Calculated properties

cubic perovskite SrZrO3 by DFT-LDA -> average volume per atom 13.7 Å³/atom [lab value: SrZrO3 (Pnma): volume = 13.79 Å³/atom (diffraction)]
Ge2As2Te5 (space group P-3m1), +2.4% biaxial strain in the (0001) plane by DFT-LDA -> average volume per atom 26.5 Å³/atom
PdAuAgSn (space group R-3m), under 5 GPa by GGA-PBE -> average volume per atom 17.7 Å³/atom
Au3CuNi2Sn2 (space group Amm2), -3.6% uniaxial strain along [100] by GGA-PBEsol -> average volume per atom 16.3 Å³/atom
ZrTaF6 (space group Fm-3m) by GGA-PBE -> average volume per atom 18.2 Å³/atom
cubic perovskite CaHfO3 (space group Pm-3m) by PW91 -> average volume per atom 13.8 Å³/atom
Cu6InAuS4 (space group R-3) by PET-OMat-S (machine-learned potential) -> average volume per atom 16.8 Å³/atom
SrCo2P2 (space group I4/mmm), [001] axis strained uniaxially by +0.8% by CHGNet 0.3.0 (machine-learned potential) -> average volume per atom 16.6 Å³/atom [lab value: unstrained SrCo2P2 (I4/mmm): volume = 16.71 Å³/atom (diffraction)]
ZrTi2SnS8 (space group C2/m) by GFN1-xTB (tight binding) (remark: doubtful: it relaxed to a cell whose proportions differ from the given one's by over 8%) -> average volume per atom 18.0 Å³/atom
ordered Ge0.25Si0.75O2 (space group P3), (0001) biaxial strain, ε = -1% by rigid-ion Morse (force field) -> average volume per atom 17.3 Å³/atom
MoN (space group P63/mmc) by PBE+D3(BJ) -> average volume per atom 9.9 Å³/atom [lab value: MoN (P63mc): volume = 10.01 Å³/atom (diffraction)]
GeSi3 (space group P21/m) by GGA-PBE -> average volume per atom 21.3 Å³/atom
ZrSi3O8 (space group Fmm2) by DFT-LDA -> average volume per atom 20.1 Å³/atom
La3YO6 (space group Cm) by MACE-MPA-0 (machine-learned potential) -> average volume per atom 15.9 Å³/atom
CrSn2 (space group P6_422) by MACE-MPA-0 (machine-learned potential) (remark: not the ground state) -> average volume per atom 22.0 Å³/atom [lab value: CrSn2 (Fddd): volume = 19.68 Å³/atom (diffraction)]
wurtzite InP by PET-OMAD-S (machine-learned potential) -> average volume per atom 25.4 Å³/atom [lab value: InP (F-43m): volume = 25.03 Å³/atom (diffraction)]